crystal & symmetry & system & theory & remark & result & lab value \\
\hline
Mn4CoNi15 & P4/mmm & - & PET-OMat-S (machine-learned potential) & - & shear modulus (Hill average) 90.74 GPa; Young's modulus (Hill average) 232.9 GPa; elastic constant C11 249.4 GPa; elastic constant C12 144.3 GPa; elastic constant C13 144.4 GPa; elastic constant C33 249.3 GPa & - \\
tetragonal Ni4 Si1(1 1 0) surface & I4/m, No. 87 & 3.8 Å film & HSEsol & doubtful: it includes the strain energy of another functional's geometry & surface energy 2.69 J/m2 & - \\
trigonal La3 S1 Te2 & P-3m1, No. 164 & Br_Te, 1 in 8 & DFT-r2SCAN & - & substitution energy 0.46 eV & - \\
In4TiVF2Cl8 & I4/mmm & - & DFT-PBEsol & - & largest spin moment on one atom 2.144 μB; energy of mixing from In2TiFCl4 and In2VFCl4 in the P4/mmm structure -12.85 meV/atom & - \\
La3Pt2NiZnSn2 & Amm2 & (010) surface, 19.4 Å film & r2SCAN+rVV10 & - & work function 2.69 eV & - \\
CsK11Ga12H12 & P1 & far pair & HISS & doubtful: it includes the strain energy of another functional's geometry & interaction energy of the pair (negative for attraction) -0.001 eV & - \\
Sc5SiSe2S2 & C2/m & - & DFT-HSE06 & - & calculated band gap 0.00 eV & - \\
monoclinic In1 P1 Rb1(0 1 0) surface & C2/m, No. 12 & 6.2 Å film & MACE-MPA-0 (machine-learned potential) & - & surface energy 0.37 J/m2 & - \\
rock-salt KCl & Fm-3m & - & DFT-r2SCAN & - & longitudinal speed of sound in a polycrystal 4.077 km/s; transverse speed of sound in a polycrystal 2.288 km/s; elastic Debye temperature 240.9 K & longitudinal speed of sound = 3.926 km/s (295 K, Voigt-Reuss-Hill average of measured elastic constants), transverse speed of sound = 2.19 km/s (isotropic average), Debye temperature = 224 K (273 K, from elastic constants) \\
hexagonal Al1 La3 Mg1 S7 & P63, No. 173 & - & DFT-HSE06 & - & calculated widest gap near the Fermi level 3.364 eV; calculated gap between filled and empty levels 3.364 eV & - \\
Rh2O3(II)-type Al2O3 & - & Pb_Al, 1 in 16 & DFT-r2SCAN & - & lattice constant a 7.123 Å; lattice constant b 4.872 Å; lattice constant c 5.027 Å; mean distance from the doped site to its 6 nearest neighbours 2.242 Å; change in volume per atom 4.871 % & - \\
tetragonal Bi1 Sc3 Te2(1 1 0) surface & I4/mmm, No. 139 & 11.7 Å film & r2SCAN+D3(BJ)-ATM & - & density of states within about 0.2 eV of the Fermi level 0.637 states/eV per atom & - \\
Ga3Al4N7 & Cm & - & vdW-DF2 & - & calculated widest gap near the Fermi level 3.257 eV; calculated gap between filled and empty levels 3.257 eV & - \\
monoclinic Hg6 S1 Se1 Te4 & Cm, No. 8 & - & Stillinger-Weber (force field) & - & bulk modulus 47 GPa & - \\
Ti10Sn7 & P-31m & (10-11) surface, 8.7 Å film & DFT-r2SCAN & - & mean distance to the nearest neighbour 2.739 Å; distance between the film's outermost nuclei 7.785 Å; shortest distance between two atoms 2.689 Å & - \\
monoclinic Ir1 Ni5(0 1 0) surface & Cm, No. 8 & 6.4 Å film & DFT-HSE06 & doubtful & work function 4.26 eV & - \\